Computed values

At the SevenNet-0 (machine-learned potential) level, VW3Si8 (space group Immm) shows a Hill-averaged shear modulus G<sub>H</sub> of 67.86 GPa, a Young's modulus (Voigt–Reuss–Hill average) of 184.1 GPa, a ν<sub>VRH</sub> of 0.356, a polycrystalline longitudinal elastic wave velocity v<sub>l</sub> of 5.989 km/s, a v<sub>t</sub> (polycrystal) of 2.829 km/s and a θ<sub>D</sub>^el of 398.0 K.
According to GFN1-xTB (tight binding), Cu<sub>3</sub>AgI<sub>4</sub> (space group P-43m, cubic) has a Hill-averaged shear modulus G<sub>H</sub> of 14.60 GPa, a Young's modulus (Voigt–Reuss–Hill average) of 39.94 GPa, a maximum zone-centre phonon frequency ω<sub>max</sub> of the modelled cell of 179.5 cm^-1 and an alloy formation enthalpy from the F-43m parent compounds CuI and AgI of -3.995 meV per atom.
According to PBE, akimotoite (MgSiO<sub>3</sub>) has a Hill-averaged shear modulus G<sub>H</sub> of 119.1 GPa, a Young's modulus (Voigt–Reuss–Hill average) of 295.7 GPa, an elastic stiffness constant C<sub>11</sub> of 420.3 GPa, an elastic stiffness constant C<sub>12</sub> of 139.2 GPa, an elastic stiffness constant C<sub>13</sub> of 70.36 GPa and an elastic stiffness constant C<sub>33</sub> of 339.3 GPa. When it is measured, the shear modulus is 131 GPa (single crystal, Brillouin spectroscopy), the C11 is 472 GPa (ilmenite structure, 298 K), the C12 is 168 GPa (ilmenite structure, 298 K), the C13 is 70 GPa (ilmenite, single crystal) and the C33 is 382 GPa (ilmenite, single crystal). When MgSiO3 (phase not stated) is measured, the Young's modulus is 90 GPa (ceramic).
According to PET-OMat-S (machine-learned potential), Sn<sub>3</sub>PbSe<sub>3</sub>S (space group P4/mmm, tetragonal) has a Hill-averaged shear modulus G<sub>H</sub> of 22.81 GPa, a Young's modulus (Voigt–Reuss–Hill average) of 58.76 GPa, a maximum zone-centre phonon frequency ω<sub>max</sub> of the modelled cell of 107.0 cm^-1, a ν<sub>VRH</sub> of 0.288, a polycrystalline longitudinal elastic wave velocity v<sub>l</sub> of 3.505 km/s and a v<sub>t</sub> (polycrystal) of 1.913 km/s.
According to MACE-MPA-0 (machine-learned potential), KTiZrSnO<sub>6</sub> (space group Cm, monoclinic) has a Hill-averaged shear modulus G<sub>H</sub> of 17.78 GPa, a Young's modulus (Voigt–Reuss–Hill average) of 47.11 GPa, a maximum zone-centre phonon frequency ω<sub>max</sub> of the modelled cell of 801.8 cm^-1, a ν<sub>VRH</sub> of 0.325, a polycrystalline longitudinal elastic wave velocity v<sub>l</sub> of 4.696 km/s and a v<sub>t</sub> (polycrystal) of 2.391 km/s.
According to PET-MAD-S 1.6+D3(BJ) (machine-learned potential), Rb<sub>2</sub>KF<sub>3</sub> (space group C2/c, monoclinic) has a Hill-averaged shear modulus G<sub>H</sub> of 16.24 GPa, a Young's modulus (Voigt–Reuss–Hill average) of 42.07 GPa, a maximum zone-centre phonon frequency ω<sub>max</sub> of the modelled cell of 263.0 cm^-1, an alloy formation enthalpy from the Fm-3m parent compounds KF and RbF of 5.983 meV per atom, a ν<sub>VRH</sub> of 0.296 and a polycrystalline longitudinal elastic wave velocity v<sub>l</sub> of 3.963 km/s.
According to MACE-MPA-0 (machine-learned potential), rosiaite (PbSb<sub>2</sub>O<sub>6</sub>) has a Hill-averaged shear modulus G<sub>H</sub> of 43.26 GPa, a Young's modulus (Voigt–Reuss–Hill average) of 111.5 GPa, an elastic stiffness constant C<sub>11</sub> of 202.9 GPa, an elastic stiffness constant C<sub>12</sub> of 90.27 GPa, an elastic stiffness constant C<sub>13</sub> of 45.83 GPa and an elastic stiffness constant C<sub>33</sub> of 96.76 GPa.
According to MACE-MPA-0 (machine-learned potential), Sc3InGa2N6 (space group R3) has a Hill-averaged shear modulus G<sub>H</sub> of 47.63 GPa, a Young's modulus (Voigt–Reuss–Hill average) of 125.7 GPa, a maximum zone-centre phonon frequency ω<sub>max</sub> of the modelled cell of 557.6 cm^-1, an alloy formation enthalpy from the P3m1 parent compounds ScInN<sub>2</sub> and ScGaN<sub>2</sub> of -9.755 meV per atom, a ν<sub>VRH</sub> of 0.319 and a polycrystalline longitudinal elastic wave velocity v<sub>l</sub> of 6.131 km/s.